When hexagonal ZrNiGa (10-10) in #189 (17.7 Å film) is calculated with DFT-r2SCAN, the mean distance to the closest neighbouring atom is 2.556 Å, the slab thickness between the outermost nuclei is 16.38 Å and the shortest interatomic distance d_min is 2.457 Å.
We ran DFT-HSE06 on the (110) surface of GaAl4N5 in I4/m (18.3 Å film) and found that its calculated VBM–CBM gap is 3.61 eV.
When rhombohedral KCrTe₂ in #166 is calculated with DFT-r2SCAN, the average volume per atom is 29.7 A^3/atom.
We ran DFT (LDA) on hexagonal Hf₅AgSn₃ in #193 and found that its near-Fermi-level density of states (DOS, window half-width ≈ 0.4 eV) is 0.709 states/eV per atom.
We ran DFT-PBEsol on tellurium at the selenium position (Te_Se) (2-fold site) in a sheet of WSnS₂Se₂ (8.33% Te) (remark: doubtful) and found that its work function is 5.51 eV.
We ran DFT-HSE06 on tetragonal K₂MgH₄ (001) in #139 (20.1 Å film) and found that its calculated minimum vertical band gap is 3.573 eV.
We ran DFT-PBEsol on trigonal ScInW₂O₈ in #164 and found that its Hill-averaged shear modulus GH is 17.40 GPa, its Hill-averaged Young's modulus is 45.15 GPa, its C11 is 90.16 GPa and its C12 is 44.26 GPa.
We ran DFT-HSE06 on trigonal Co₂Ni₇ (11-20) in #162 (4.2 Å film) (remark: doubtful: the run may have ended in a false, metastable or unconverged electronic or spin state) and found that its total magnetic moment per atom is 1.12 μB/atom.
When tetragonal ordered Ba₂.₅Sr₀.₅Mg₂ in #123 is calculated with r2SCAN+SOC, the near-Fermi-level density of states (DOS, window half-width ≈ 0.4 eV) is 1.010 states/eV per atom.
We ran DFT-HSE06 on tetragonal TiNiAl₂ (110) in #123 (6.0 Å film) and found that its near-Fermi-level density of states (DOS, window half-width ≈ 0.2 eV) is 0.662 states/eV per atom.
When cubic RbKMnF₆ (110) in #216 (8.8 Å film) is calculated with DFT-HSE06, the total magnetic moment per atom is 0.33 μB/atom.
We ran MACE-MPA-0 (machine-learned potential) on Pb substituting for Sn in ZnGa2SnN4 in Pmm2 (1 in 4) and found that its ΔE_sub is 2.10 eV.
When the (010) surface of Ag2HgSiSe3Te in Cm (16.7 Å film) is calculated with HISS+SOC, the EA is 4.58 eV.
When monoclinic TiTa₂Nb₆ in #12 is calculated with DFT-PBEsol (remark: without LO-TO splitting), the maximum zone-center phonon frequency (no LO-TO splitting) is 207 cm⁻¹.
We ran DFT-HSE06 on a neutral antimony vacancy (V_Sb) (8-fold site) in monoclinic Rb₆AlSb₃ in #11 (40-atom cell) and found that its calculated widest DOS gap near the Fermi level EF is 0.558 eV, its calculated energy separation between the highest filled and lowest empty states is 0.392 eV, its net spin magnetisation per cell is 1 μB and its highest spin moment of any atom is 0.077 μB.
When a freestanding sheet of triclinic InClBr₂ in #1 (2 layers) is calculated with r2SCAN+D3(BJ), the energy of cleavage is 0.18 J/m².
We ran RS-DDH on monoclinic YScGa₆Al₄N₁₂ in #5 and found that its median optical transition energy is 8.525 eV.
When rhombohedral MgPb₃S₄ in #166 is calculated with DFT-PBEsol, the wavenumber of the lowest-lying optical phonon at the Brillouin zone centre (negative if imaginary) is 41.06 cm⁻¹.
When monoclinic BeCu₂SnS₄ in #5 is calculated with DFT-PBEsol (remark: doubtful: it relaxed to a cell whose proportions differ from the given one's by over 8%), the average volume per atom is 18.1 A^3/atom.
When cubic CaScZnGa in #216 is calculated with DFT-r2SCAN, the average volume per atom is 21.0 A^3/atom.
We ran DFT-r2SCAN on hexagonal Nb₂CN in #194 and found that its cell parameter a is 3.123 Å, its length of lattice vector c is 10.62 Å, its theoretical density is 7.843 g cm⁻³, its mean distance to the closest neighbouring atom is 2.219 Å and its shortest interatomic distance d_min is 2.198 Å.
When boron at the silicon position (B_Si) in orthorhombic Cu₂FeSiS₄ in #31 (1 in 4) is calculated with DFT-r2SCAN, the ΔE_sub is 1.02 eV.
We ran DFT-r2SCAN on tetragonal Sc₄RuAg₃ (110) in #123 (11.5 Å film) and found that its surface energy γ is 1.40 J/m².
We ran DFT-HSE06 on the (11-20) surface of SrVZnF6 in P312 (10.8 Å film) and found that its highest spin moment of any atom is 2.442 μB.
When orthorhombic AlGaSiO₅ in #36 is calculated with r2SCAN+D4, the calculated VBM–CBM gap is 4.93 eV.
We ran DFT (LDA) on a sheet of ZnB2C8N8 in P-3m1 (1 layer) and found that its IP is 9.93 eV.
When monoclinic Mn₃Fe₉CoNi₂ in #8 is calculated with DFT-PBEsol (remark: doubtful), the total magnetic moment per atom is 0.14 μB/atom.
We ran PET-MAD-S 1.6 (machine-learned potential) on monoclinic NaSnF₂Cl (010) in #11 (9.9 Å film) and found that its surface energy γ is 0.24 J/m².
Measurements on NiV2O6 (P-1) find a volume of 10.88 Å³/atom (diffraction). When NiV2O6 in C2/c is calculated with PET-OMat-S (machine-learned potential), the average volume per atom is 13.8 A^3/atom.
When rhombohedral Ti₅Si (10-10) in #155 (8.6 Å film) is calculated with DFT-HSE06 (remark: doubtful: it includes the strain energy of another functional's geometry), the surface energy γ is 2.24 J/m².
We ran DFT-r2SCAN on Pd substituting for Nb in NbAu2 in P6/mmm (1 in 9) (remark: doubtful) and found that its ΔE_sub is 0.88 eV.
When a slab model of the (10-10) surface of Pd₂Ga₂Al (about 11 Å thick (on the ordered crystal's own axes)) is calculated with DFT-r2SCAN, the work function is 4.68 eV.